Computed values

At the SevenNet-0 (machine-learned potential) level, Nb$_2$CSi (No. 166) shows a lowest ω$_{opt}$(Γ) (< 0 if imaginary) of 149.1 cm⁻¹. At the PET-OMat-S (machine-learned potential) level, Fe5Co6Pt2Ni (P4mm) shows a lowest ω$_{opt}$(Γ) (< 0 if imaginary) of 47.97 cm⁻¹. At the GFN1-xTB (tight binding) level, Ge$_2$SiC (No. 187) shows a lowest ω$_{opt}$(Γ) (< 0 if imaginary) of -196.8 cm⁻¹. According to DFT-PBEsol, Ga3P2As (P3m1) (at 2 GPa) has a lowest ω$_{opt}$(Γ) (< 0 if imaginary) of 58.76 cm⁻¹, a mean clamped-ion dielectric constant of 11.34 and a direction-averaged n(0) of 3.368. At the PET-OMat-S (machine-learned potential) level, Mn$_2$OSe (No. 115) shows a lowest ω$_{opt}$(Γ) (< 0 if imaginary) of 114.0 cm⁻¹. At the DFT-PBE level, Li$_4$PbSe$_2$I$_2$ (No. 123) (+1.2% uniaxial deformation along [100]) shows a lowest ω$_{opt}$(Γ) (< 0 if imaginary) of 10.07 cm⁻¹. According to PBE+D3(BJ), Sn$_3$S$_2$Se$_4$ (No. 12) has a lowest ω$_{opt}$(Γ) (< 0 if imaginary) of 54.99 cm⁻¹. According to PET-MAD-S 1.6 (machine-learned potential), Lu$_6$AuHg (No. 200) has a lowest ω$_{opt}$(Γ) (< 0 if imaginary) of 22.29 cm⁻¹. According to SevenNet-0 (machine-learned potential), PtS (No. 131) ((001) plane strained biaxially by -1%) has a lowest ω$_{opt}$(Γ) (< 0 if imaginary) of 68.82 cm⁻¹. At the MACE-MPA-0 (machine-learned potential) level, Ir$_2$Co$_5$Ni (No. 12) shows a lowest ω$_{opt}$(Γ) (< 0 if imaginary) of 88.24 cm⁻¹. According to DFT-PBEsol, alpha-TeO2 (P41212) has a lowest ω$_{opt}$(Γ) (< 0 if imaginary) of 63.84 cm⁻¹, a mean clamped-ion dielectric constant of 6.148, a direction-averaged n(0) of 2.479 and a birefringence Δn (n$_e$ − n$_o$) of 0.175. In experiments on it, the electronic permittivity is 5.38 (alpha, tetragonal paratellurite, single crystal, along c, 300 K, FT-IR reflectance), the refractive index is 2.26 (at 633 nm) and the size of the birefringence is 0.16 (paratellurite, single crystal, at 589 nm). According to DFT-PBE, PbSb$_2$O$_6$ (No. 146) has a lowest ω$_{opt}$(Γ) (< 0 if imaginary) of 65.15 cm⁻¹. According to DFT (LDA), GeSi$_5$ (No. 156) (under 4 GPa) has a lowest ω$_{opt}$(Γ) (< 0 if imaginary) of 59.13 cm⁻¹. At the DFT-PBE level, LiSb$_2$ (No. 205) shows a lowest ω$_{opt}$(Γ) (< 0 if imaginary) of -68.58 cm⁻¹. According to DFT-PBEsol, KLaTe$_2$ (No. 166) has a lowest ω$_{opt}$(Γ) (< 0 if imaginary) of 88.24 cm⁻¹, a mean clamped-ion dielectric constant of 6.466, a direction-averaged n(0) of 2.543 and a birefringence Δn (n$_e$ − n$_o$) of -0.428. According to DFT-PBE, MnB$_2$ (No. 191) (-3.6% (11$\bar{2}$0) biaxial strain, out-of-plane dimension fixed) (remark: not the ground state) has a lowest ω$_{opt}$(Γ) (< 0 if imaginary) of 408.0 cm⁻¹.